First-principles data

At the PBEsol level, GaAl5Sb5As in P1 shows an aggregate compressional wave velocity V_P of 4.695 km s⁻¹, an aggregate shear-wave velocity V_S of 2.643 km s⁻¹ and a Debye temperature derived from elastic moduli of 288.6 K.
According to PBEsol, VFe2Pd6 in Fmmm (remark: doubtful) has an aggregate compressional wave velocity V_P of 5.315 km s⁻¹, an aggregate shear-wave velocity V_S of 2.753 km s⁻¹ and a Debye temperature derived from elastic moduli of 383.2 K.
At the PET-MAD-S 1.6 (machine-learned potential) level, W2Ta in Fd-3m shows an aggregate compressional wave velocity V_P of 4.697 km s⁻¹, an aggregate shear-wave velocity V_S of 2.445 km s⁻¹ and a Debye temperature derived from elastic moduli of 316.5 K.
At the CHGNet 0.3.0 (machine-learned potential) level, zinc-blende CdS in F-43m shows an aggregate compressional wave velocity V_P of 3.263 km s⁻¹, an aggregate shear-wave velocity V_S of 1.098 km s⁻¹ and a Debye temperature derived from elastic moduli of 125.2 K. In the lab, CdS (P63mc) shows a longitudinal speed of sound of 4.25 km/s (single crystal, low temperature, resonant Brillouin scattering). In the lab, CdS (hexagonal, class 6mm, P63mc) shows a transverse speed of sound of 1800 m/s (piezoelectrically stiffened shear mode v4D). In the lab, CdS (wurtzite, P63mc) shows a Debye temperature of 219.32 K (from elastic constants).
According to PET-OMAD-S (machine-learned potential), CuRhSc2 in Fm-3m has an aggregate compressional wave velocity V_P of 5.082 km s⁻¹, an aggregate shear-wave velocity V_S of 2.482 km s⁻¹ and a Debye temperature derived from elastic moduli of 327.2 K.
According to PBEsol, PtFe7 in Pmmm (using the Fe7Ni cell parameters) has an aggregate compressional wave velocity V_P of 5.935 km s⁻¹, an aggregate shear-wave velocity V_S of 3.017 km s⁻¹ and a Debye temperature derived from elastic moduli of 453.0 K.
According to PBEsol, Mn4PtPdNi2 in Cmmm (at 10 GPa) has an aggregate compressional wave velocity V_P of 6.188 km s⁻¹, an aggregate shear-wave velocity V_S of 3.420 km s⁻¹ and a Debye temperature derived from elastic moduli of 504.3 K.
At the MACE-MPA-0 (machine-learned potential) level, PbSnZr6 in Pm-3 shows an aggregate compressional wave velocity V_P of 4.219 km s⁻¹, an aggregate shear-wave velocity V_S of 2.260 km s⁻¹ and a Debye temperature derived from elastic moduli of 266.5 K.
At the PBEsol level, Ni7PtCoFe3 in Pmmm shows an aggregate compressional wave velocity V_P of 6.027 km s⁻¹, an aggregate shear-wave velocity V_S of 3.297 km s⁻¹ and a Debye temperature derived from elastic moduli of 491.1 K.
According to optB86b-vdW, antiperovskite SnSr3O has an aggregate compressional wave velocity V_P of 4.526 km s⁻¹, an aggregate shear-wave velocity V_S of 2.818 km s⁻¹ and a Debye temperature derived from elastic moduli of 308.8 K.
At the SevenNet-l3i5 (machine-learned potential) level, Ti in Fd-3m shows an aggregate compressional wave velocity V_P of 4.604 km s⁻¹, an aggregate shear-wave velocity V_S of 1.819 km s⁻¹ and a Debye temperature derived from elastic moduli of 235.5 K. As measured, Ti (P63/mmc) has a longitudinal speed of sound of 5.99 km/s (298 K) and a transverse speed of sound of 3.12 km/s. As measured, Ti (hcp, P63/mmc) has a Debye temperature of 430 K.
At the MACE-MPA-0 (machine-learned potential) level, L12 Sn3La in Pm-3m shows an aggregate compressional wave velocity V_P of 3.319 km s⁻¹, an aggregate shear-wave velocity V_S of 1.746 km s⁻¹ and a Debye temperature derived from elastic moduli of 192.3 K. In the lab, it shows a Debye temperature of 205 K (calorimetric, experimental value quoted from Bucher et al.).
At the MACE-MPA-0 (machine-learned potential) level, CoTiF6 in Fm-3m shows an aggregate compressional wave velocity V_P of 6.322 km s⁻¹, an aggregate shear-wave velocity V_S of 3.077 km s⁻¹ and a Debye temperature derived from elastic moduli of 415.2 K.
At the SevenNet-l3i5 (machine-learned potential) level, spinel MoLi2O4 shows an aggregate compressional wave velocity V_P of 5.565 km s⁻¹, an aggregate shear-wave velocity V_S of 2.911 km s⁻¹ and a Debye temperature derived from elastic moduli of 433.0 K.
At the r²SCAN level, Re2V in Fd-3m (remark: doubtful) shows an aggregate compressional wave velocity V_P of 5.179 km s⁻¹, an aggregate shear-wave velocity V_S of 2.637 km s⁻¹ and a Debye temperature derived from elastic moduli of 351.7 K.
According to PBEsol, Fe3Au8 in C2/m (on the lattice of Fe3Pd8) has an aggregate compressional wave velocity V_P of 4.571 km s⁻¹, an aggregate shear-wave velocity V_S of 1.821 km s⁻¹ and a Debye temperature derived from elastic moduli of 255.3 K.
According to SevenNet-0 (machine-learned potential), CoPt7 in Fm-3m has an aggregate compressional wave velocity V_P of 3.945 km s⁻¹, an aggregate shear-wave velocity V_S of 1.596 km s⁻¹ and a Debye temperature derived from elastic moduli of 216.8 K.
At the PET-OMat-S (machine-learned potential) level, SnZnCa2 in Fm-3m shows an aggregate compressional wave velocity V_P of 4.056 km s⁻¹, an aggregate shear-wave velocity V_S of 2.455 km s⁻¹ and a Debye temperature derived from elastic moduli of 269.1 K.
According to r²SCAN, AlNi6Co5 in Immm has an aggregate compressional wave velocity V_P of 6.165 km s⁻¹, an aggregate shear-wave velocity V_S of 3.234 km s⁻¹ and a Debye temperature derived from elastic moduli of 486.9 K.
According to MACE-MPA-0 (machine-learned potential), Hg3PbS4 in P-43m has an aggregate compressional wave velocity V_P of 2.541 km s⁻¹, an aggregate shear-wave velocity V_S of 0.669 km s⁻¹ and a Debye temperature derived from elastic moduli of 73.74 K.
According to MACE-MPA-0 (machine-learned potential), rock-salt HgS in Fm-3m has an aggregate compressional wave velocity V_P of 3.296 km s⁻¹, an aggregate shear-wave velocity V_S of 1.514 km s⁻¹ and a Debye temperature derived from elastic moduli of 181.6 K. In the lab, HgS (cinnabar, P3121) shows a longitudinal speed of sound of 2.4 km/s and a transverse speed of sound of 1.27 km/s. In the lab, HgS (phase not stated) shows a Debye temperature of 152 K (calorimetric, extrapolated to 0 K).
According to PBEsol, Mo3VB4 in Cmc21 (50% unlike-species pairs, Cmc21 ordering) has an aggregate compressional wave velocity V_P of 8.358 km s⁻¹, an aggregate shear-wave velocity V_S of 4.757 km s⁻¹ and a Debye temperature derived from elastic moduli of 733.4 K.
According to SG4, PbIr7 in Fm-3m has an aggregate compressional wave velocity V_P of 5.129 km s⁻¹, an aggregate shear-wave velocity V_S of 2.876 km s⁻¹ and a Debye temperature derived from elastic moduli of 387.1 K.
According to MACE-MPA-0 (machine-learned potential), RhIrW6 in Pm-3 has an aggregate compressional wave velocity V_P of 5.063 km s⁻¹, an aggregate shear-wave velocity V_S of 2.354 km s⁻¹ and a Debye temperature derived from elastic moduli of 318.0 K.